Computed values

Y3CoTe (space group P2_1/m) / HSE06 / cell volume per atom 25.9 Å3/atom
C4H5BrClN3 (space group P-1), at 0.5 GPa / HSE06+D3(BJ) / cell volume per atom 11.5 Å3/atom; vs lab value: C4H5BrClN3 (P-1) at ambient pressure: volume = 11.97 Å³/atom (158 K, diffraction)
atokite (Pd3Sn), +3% biaxial strain in the (111) plane / PBEsol / cell volume per atom 16.2 Å3/atom; vs lab value: unstrained Pd3Sn (Pm-3m): volume = 15.61 Å³/atom (diffraction)
MoCrIr6 (space group P4/mmm), -4.5% uniaxial strain along [100] / PBEsol / cell volume per atom 13.6 Å3/atom
Zr4Ir2Co (space group R-3m) / PET-OMat-S (machine-learned potential) / cell volume per atom 19.3 Å3/atom
Sr3Cu2Fe2O5S2 (space group I4/mmm), +1% biaxial strain in the (001) plane / SevenNet-l3i5 (machine-learned potential) / cell volume per atom 15.0 Å3/atom
Ni5Cu7 (space group P3m1), +2.4% biaxial strain in the (0001) plane / PBEsol / cell volume per atom 11.3 Å3/atom
PdPtSe2O6 (space group P-1), -2% uniaxial strain along [001] / rev-vdW-DF2 / cell volume per atom 15.2 Å3/atom
CuCa2GaTe4 (space group I-42m) / vdW-DF-cx / cell volume per atom 34.5 Å3/atom
CdZrSi2O7 (space group C2), -3% uniaxial strain along [100] / PBEsol / cell volume per atom 12.2 Å3/atom
pyrite PtP2 / PBEsol / cell volume per atom 15.4 Å3/atom; vs lab value: volume = 15.40 Å³/atom (diffraction)
nickelphosphide (Ni3P), -1.2% uniaxial strain along [001] / MACE-MPA-0 (machine-learned potential) / cell volume per atom 10.9 Å3/atom; vs lab value: unstrained Ni3P (I-4): volume = 10.98 Å³/atom (diffraction)
SrCu4Sn2 (space group I4/mcm), +2.4% biaxial strain in the (001) plane / PBEsol / cell volume per atom 18.7 Å3/atom
Fe2CoNiB4 (space group Cm) / r2SCAN (remark: doubtful) / cell volume per atom 7.8 Å3/atom
AgAl5 (space group P-3m1) / PET-OMat-S (machine-learned potential) / cell volume per atom 16.6 Å3/atom
YSc2Al2N5 (space group R3m) / r2SCAN / cell volume per atom 10.8 Å3/atom